[GGA-PBEsol] perovskite BaSnO3, biaxially strained by +1.5% in the (111) plane: calculated direct band gap = 0.868 eV [experiment: unstrained BaSnO3 (Pm-3m): smallest direct gap = 3.5 eV (single crystal, onset of direct absorption, approximate, ellipsometry)]
[WC] Na3As-type Na3Sb: calculated direct band gap = 0.441 eV [experiment: band gap = 1.1 eV (α)]
[GGA-PBEsol] fluorite TiO2 (Fm-3m, cubic), under 6 GPa: calculated direct band gap = 1.858 eV [experiment: TiO2 (anatase, I41/amd) at ambient pressure: smallest direct gap = 3.5 eV]
[r²SCAN] Bi2YScO6 (P3m1): calculated direct band gap = 2.512 eV
[HSEsol] ordered Sn0.75Ge0.25O2 (R-3, rhombohedral): calculated direct band gap = 2.515 eV
[GGA-PBEsol] LiAgTa2O6 (R32), +1.5% biaxial strain in the (0001) plane: calculated direct band gap = 1.968 eV
[LDA] Cs4MgAs2Cl12 (R-3m): calculated direct band gap = 3.021 eV
[HSE] Hg6S5Se (P3m1, trigonal), keeping the Cd6S5Se lattice: calculated direct band gap = 0.165 eV
[r2SCAN+D3(BJ)] Ge3N4 (P31c, trigonal), under 4 GPa: calculated direct band gap = 3.113 eV
[HSE06@PBE] LaLuSe3 (C2/m): calculated direct band gap = 2.087 eV
[GGA-PBEsol] Al3As2Sb (I-4m2, tetragonal): calculated direct band gap = 1.020 eV
[revPBE] ordered Cd0.5Hg0.5Br2, isolated sheet: calculated direct band gap = 2.245 eV
[GGA-PBE] Zr2As3NS12 (Pm): calculated direct band gap = 0.958 eV
[r2SCAN+rVV10] ordered Zr0.25Ti0.75O2 (C222, orthorhombic): calculated direct band gap = 2.649 eV
[HSE] ScPb2TaO6 (Amm2, orthorhombic), biaxially strained by +2.4% in the (010) plane: calculated direct band gap = 4.093 eV
[GGA-PBEsol] Ga2AlPAs2 (P3m1, trigonal): calculated direct band gap = 0.945 eV
[LDA] Al3SbPAs (P3m1, trigonal): calculated direct band gap = 0.469 eV
[GGA-PBEsol] antifluorite K2Se (Fm-3m): calculated direct band gap = 2.257 eV
[rSCAN] Be3ZnO3S (Pm, monoclinic): calculated direct band gap = 1.963 eV
[HSE06@PBE] cubic perovskite CsCdF3, biaxially strained by +1% in the (111) plane: calculated direct band gap = 6.231 eV
[HSE] ordered In0.75Al0.25P (R3m, rhombohedral): calculated direct band gap = 1.922 eV [experiment: In0.75Al0.25P (alloy, P63mc): band gap = 2.05 eV (nanostructure, 300 K, cathodoluminescence)]
[HSEsol] Ba2SiO4 (Pnma, orthorhombic), under 6 GPa: calculated direct band gap = 6.657 eV
[LDA] Ga2SeS (P3m1): calculated direct band gap = 0.792 eV
[HSE06@PBE] BiSbSe3 (Pnma, orthorhombic): calculated direct band gap = 1.356 eV
[PBE0] ZrSnS3Se (P3m1, trigonal), under 1.5 GPa: calculated direct band gap = 2.692 eV
[HSE] Hf3GeO8 (P2/m, monoclinic), under 3 GPa: calculated direct band gap = 4.177 eV
[B3PW91] WMoSe2Te2 (P-6m2, hexagonal), biaxially strained by +1.5% in the (0001) plane (remark: doubtful: the step to a band edge, which was taken from another method's bands, may not hold here): calculated direct band gap = 0.978 eV
[r2SCAN+rVV10] MoW2O9 (Cmmm), +3% uniaxial strain along [001]: calculated direct band gap = 1.373 eV
[HSE06@PBE] Li2HfWO6 (R3, rhombohedral), [0001]–[1-100] shear strain: +4.5%: calculated direct band gap = 4.964 eV
[PW91] Tl3SbTe3 (R3m, rhombohedral): calculated direct band gap = 0.687 eV
[HSE06@PBE] akimotoite (MgSiO3) (R-3), -2% uniaxial strain along [0001]: calculated direct band gap = 8.091 eV [experiment: unstrained MgSiO3 (enstatite, Pbca): band gap = 8.8 eV (300 K, normal-incidence specular reflectance)]
[LAK] K2ThF6 (P-62m, hexagonal): calculated direct band gap = 7.097 eV